DFT results

Compound  Symmetry  System  experimental value  Functional  Remark  Result
LiPtF6  No. 148  -  -  DFT-HSE06  doubtful: it includes the strain energy of another functional's geometry  E_form -1.5 eV atom⁻¹
alpha-Zn2V2O7  C2/c  -1% uniaxial strain along [001]  -  DFT-r2SCAN  -  longest Zn–neighbour distance in the first coordination sphere 2.081 Å; mean lateral strain ε_lat 0.309 %
InGaAlAs3  C2221  -  -  PET-OMAD-S+D3(BJ) (machine-learned potential)  -  E_form -0.2 eV atom⁻¹
Co2PdSn4  No. 166  -  -  DFT (LDA)  -  DOS within ~0.2 eV of EF 0.561 states/eV per atom
GaBAs2  No. 156  +2.4% biaxial strain parallel to (0001)  -  PET-OMAD-S+D3(BJ) (machine-learned potential)  -  volume per atom 18 Å³/atom
Tl2In3P3S3  No. 6  -  -  DFT-PBEsol  -  bulk modulus K 34 GPa
AgCu2Pt  No. 119  -  -  DFT-r2SCAN  -  product of resistivity and electron mean free path along the c direction 9.716 10⁻¹⁶ Ω m²
Cd2HfO4  No. 12  -  -  optB88-vdW  -  frequency of the lowest Γ-point optical mode (negative values denote imaginary frequencies) 53.96 cm⁻¹
CaMgZnWO6  R3  -  -  r2SCAN+D3(BJ)  -  volume per atom 11 Å³/atom
BaPtZn2Si  I4mm  on the lattice of BaPtZn2Ge  -  HSEsol  -  DOS within ~0.2 eV of EF 0.340 states/eV per atom
SrCaAu2Ga2  No. 164  +0.75% strain applied along the [1-100] axis  -  HISS  -  computed band gap 0.0 eV
Mo2N  P-31m  on the lattice of Nb2N  unstrained Mo2N (phase not stated): band gap 0 eV (a metal, no gap)  DFT-HSE06  -  computed band gap 0.0 eV
Li2PtIn  F-43m  -  -  rSCAN  -  E_form -0.6 eV atom⁻¹
4H-Ag  -  -1.2% strain applied along the [11-20] axis  -  DFT-r2SCAN  -  frequency of the lowest Γ-point optical mode (negative values denote imaginary frequencies) 47.79 cm⁻¹
Cd3In3P3Se2S  No. 8  0.5 GPa  -  DFT-HSE06  -  length of lattice vector a 7.272 Å; unit-cell parameter b 12.60 Å; cell length c 7.341 Å; mass density 5.047 g/cm3; average nearest-neighbour interatomic distance 2.557 Å; shortest bond length from Cd to its first coordination sphere 2.539 Å
Ga4P3Bi  No. 160  -  -  DFT-HSE06  doubtful: it includes the strain energy of another functional's geometry  E_form -0.3 eV atom⁻¹
LaCuS2  P3m1  at 2 GPa  LaCuS2 (P21/c) at ambient pressure: volume 20.86 Å³/atom (diffraction)  DFT-PBEsol  -  volume per atom 21 Å³/atom
Cr3N  No. 182  -  -  PET-OMat-S (machine-learned potential)  -  frequency of the lowest Γ-point optical mode (negative values denote imaginary frequencies) 123.8 cm⁻¹
Cs4Cd2Se3S  No. 8  -  -  DFT-PBEsol  -  Hill shear modulus 6.48 GPa; E_VRH 17.52 GPa; highest Γ-point phonon frequency of the simulation cell 245.9 cm⁻¹; mixing energy relative to Cs2CdS2 and Cs2CdSe2 in the Ibam structure 1.545 meV atom⁻¹; Poisson's ratio (Hill) 0.351; speed of sound (longitudinal, polycrystalline) 2.462 km s⁻¹
YRu2GeP  No. 107  -  -  DFT (LDA)  -  DOS within ~0.2 eV of EF 0.350 states/eV per atom
AlB2-type ScB2  -  +1.5% strain applied along the [0001] axis  unstrained ScB2 (P6/mmm): volume 10.08 Å³/atom (diffraction)  rVV10  -  volume per atom 10 Å³/atom
CaSn2S3  No. 139  -  -  DFT-PBEsol  -  length of lattice vector a 4.040 Å; cell length c 17.22 Å; mass density 4.417 g/cm3; average nearest-neighbour interatomic distance 2.827 Å; shortest bond length from Ca to its first coordination sphere 2.817 Å; longest Ca–neighbour distance in the first coordination sphere 2.857 Å
alpha-SnS  -  -  volume 24.54 Å³/atom (diffraction)  optPBE-vdW  -  volume per atom 26 Å³/atom
CuAgCoBr4  No. 82  +3% strain applied along the [110] axis  -  PBEsol+SOC  -  magnetic moment per atom 0.4 μB/atom